tetragonal ordered Cs0.5RbK0.5S (P-4m2), +2.4% uniaxial strain along [100] by rev-vdW-DF2 => calculated bandgap 1.78 eV
cubic Y6Al2C (Fm-3m) by SevenNet-l3i5 (machine-learned potential) => cell volume per atom 25.3 Å³ per atom
tetragonal Sr2In2O5 (P4/mmm) by SCAN+rVV10 => cell volume per atom 15.1 Å³ per atom; vs measured: Sr2In2O5 (Ima2): volume = 15.46 Å³/atom (diffraction)
full-Heusler NbRu2Ga by HISS => cell volume per atom 14.3 Å³ per atom
triclinic ordered InAl0.5Ga0.5BP3 (P1) by DFT-HSE06 => formation energy per atom -0.28 eV per atom
orthorhombic ordered Al0.375In0.625 (Amm2) by DFT-PBEsol => cell volume per atom 22.5 Å³ per atom
Cu3Sc3SiSe8 (P-4) by DFT-r2SCAN => lowest optical phonon frequency at Γ (imaginary shown as negative) 38.33 cm-1
monoclinic HgIn2PbCl4 (C2/m) by DFT-PBEsol => lowest optical phonon frequency at Γ (imaginary shown as negative) 18.69 cm-1
orthorhombic AgPdSn (Imm2) by DFT-PBEsol => cell volume per atom 17.6 Å³ per atom
monoclinic ScLu2AlO6 (C2/m) by TASK => calculated bandgap 5.60 eV
trigonal Pb3Hg2ZnS6 (P3m1) by r2SCAN+SOC => cell volume per atom 28.8 Å³ per atom
alpha-NiS (P63/mmc) by LAK (remark: doubtful: it includes the strain energy of another functional's geometry) => formation energy per atom -0.29 eV per atom; vs measured: formation enthalpy = -92.8 kJ/mol (NiAs type, 298 K)